Computed values

[PBE] cubic potassium niobium oxide: volume = 13.0 Å³/atom [experiment: KNbO3 (P4mm): volume 12.98 Å³/atom (diffraction)]